Simulation summary

- ScIn2GaO6 (space group R3), -3.6% biaxial strain in the (0001) plane, other dimensions held: r2SCAN+D3(BJ) calculated band gap 3.68 eV
- NbZrCN (space group P4mm, No. 99), +3% [001] uniaxial strain, lateral dimensions fixed: revPBE density of states within about 0.4 eV of the Fermi level 0.394 states/eV per atom
- Sn5CdO6 (space group Pmm2), -1% biaxial strain in the (001) plane: PBE+D3(BJ) longest distance from Cd to its first shell of neighbours 2.365 Å, strain normal to the (001) plane 0.482 %
- γ′-Ni$_3$Ga: DFT-PBEsol bulk modulus 210 GPa
- ordered Sn$_{0.1}$Si$_{0.4}$Ge$_{0.5}$ (space group I$\bar{4}$m2, No. 119), +1% uniaxial deformation along [110]: DFT-HSE06 calculated band gap 0.79 eV
- Ge5Si11 (space group Pm): PBE+rVV10L hole mass (harmonic mean over directions) 0.168 m_e
- CaV2O6 (space group C2/m), +1% uniaxial strain along [001]: SevenNet-l3i5 (machine-learned potential) energy relative to the unstrained cell 0.242 meV/atom, uniaxial stress, positive in tension 0.503 GPa
- orthorhombic RuSrO$_3$, -1.2% (100) biaxial strain: PET-OMat-S (machine-learned potential) volume 12.3 Å³ per atom [lab value: unstrained RuSrO3 (Pnma): volume 12.08 Å³/atom (diffraction)]
- MoWGeSi$_3$ (space group Amm2, No. 38), -1.5% uniaxial deformation along [001]: DFT-PBE longest distance from W to its first shell of neighbours 2.677 Å, mean transverse strain 0.268 %
- ordered Cd$_{0.875}$Hg$_{0.125}$S (space group Cm, No. 8), -2% (010) biaxial strain: Stillinger-Weber (force field) volume 24.2 Å³ per atom
- Al4Se3S (space group P3m1): PBE+D3(BJ) lowest optical phonon at the zone centre (negative if imaginary) 22.91 cm⁻¹, mean electronic relative permittivity 6.605
- ZrMn$_2$GeO$_6$ (space group R3, No. 146): rigid-ion Morse (force field) lowest optical phonon at the zone centre (negative if imaginary) 124.6 cm⁻¹